Calculated properties

formula & symmetry & case & theory & average volume per atom [Å^3/atom] & experiment \\
\hline
Hg$_2$Au & P6$_3$/mmc & - & r²SCAN+rVV10 & 21 & - \\
Cu$_6$Fe$_7$Si$_3$ & P4/mmm & - & r²SCAN & 11 & - \\
ScLuSr$_3$O$_6$ & R$\bar{3}$c & - & r²SCAN & 15 & - \\
Rh$_2$O$_3$(II) & - & - & r²SCAN & 10 & - \\
YBa$_{26}$O$_{26}$N & P$\bar{3}$m1 & - & r²SCAN0 & 21 & - \\
Mn3Al2Si3O12 & Ia-3d & - & r²SCAN+U & 10 & volume = 9.78 Å³/atom (205 K, diffraction) \\
MgSnTe2 & R-3m & - & r²SCAN+rVV10 & 29 & - \\
ThCuLaBaS$_5$ & Fmmm & - & r²SCAN & 23 & - \\
K$_3$Si$_2$As$_3$ & Cm & spin-restricted & r²SCAN+rVV10 & 31 & - \\
Ga$_{13}$Rb$_3$As$_{10}$ & Pm$\bar{3}$ & - & r²SCAN & 24 & - \\
STAS (TaAl$_3$Sr$_3$Si$_2$O$_{14}$) & - & - & r²SCAN & 13 & - \\
Fe$_3$ZnN$_4$ & P$\bar{4}$3m & - & r²SCAN & 11 & - \\
BaCdAlF7 & P2/c & - & r²SCAN+rVV10 & 13 & - \\
TiSc$_4$RbB$_8$O$_2$ & R$\bar{3}$m & - & r²SCAN+rVV10 & 11 & - \\
IrAlBi$_2$O$_6$ & R$\bar{3}$ & spin-restricted & r²SCAN & 12 & - \\
GaCu$_2$BTe$_4$ & I$\bar{4}$ & - & r²SCAN+rVV10 & 24 & - \\
Fe3Co5 & Cmmm & - & r²SCAN & 11 & - \\
Ge & P-4m2 & - & r²SCAN+rVV10 & 22 & Ge (Fd-3m): volume = 22.64 Å³/atom (298 K, diffraction) \\
In$_2$Ag$_2$TeS$_3$ & C2 & - & r²SCAN+rVV10 & 26 & - \\
AuCa$_2$Si$_3$ & Fmmm & - & r²SCAN & 21 & - \\
Ni$_3$Si & I$\bar{4}$ & - & r²SCAN & 11 & - \\
CdZn2SiAs2S2 & P-4m2 & - & r²SCAN & 22 & - \\
kyawthuite (BiSbO$_4$) & - & - & r²SCAN & 13 & volume = 12.86 Å³/atom (293 K, diffraction) \\
Mn$_4$SrS$_5$ & R$\bar{3}$m & - & r²SCAN+rVV10 & 19 & - \\
Zn4Te3Se & P-43m & - & r²SCAN+rVV10 & 27 & - \\
Co$_4$Mn$_2$BaAs$_4$ & I4/mmm & - & r²SCAN & 17 & - \\
Li3In3Ga2Nb4O8 & P3 & - & r²SCAN & 13 & - \\
Mg$_7$Ge$_9$O$_{24}$ & P2 & - & r²SCAN & 11 & - \\
Zn$_4$B$_6$O$_{13}$ & I$\bar{4}$3m & - & HSE06 & 9 & volume = 9.07 Å³/atom (120 K, diffraction) \\
La2ZrBe4 & R-3m & - & r²SCAN+rVV10 & 18 & - \\
Sr3Fe2O5F2 & I4/mmm & - & r²SCAN+U & 14 & - \\
Mg$_2$PbO$_4$ & Pnma & - & r²SCAN & 12 & - \\